Computed values

Pb2CdSn2S5 (space group R-3m), (11-20) surface, 6.1 Å film
functional: DFT-r2SCAN
IP: 4.53 eV

MnTiW2 (space group F-43m, cubic), Mn-site Mo (Mo_Mn), 1-in-8 replacement
functional: DFT-HSE06
remark: doubtful: it includes the strain energy of another functional's geometry
energy of substitution: -1.76 eV

Ni3Ta (space group R-3m, rhombohedral)
functional: r2SCAN+rVV10
cell volume per atom: 11.9 Å^3/atom
measured: Ni3Ta (Pmmn): volume 12.22 Å³/atom (diffraction)

CdEuSn (space group P63mc, hexagonal), (10-10) face, thickness t = 16.9 Å
functional: DFT-r2SCAN
net spin moment: 2.39 μB/atom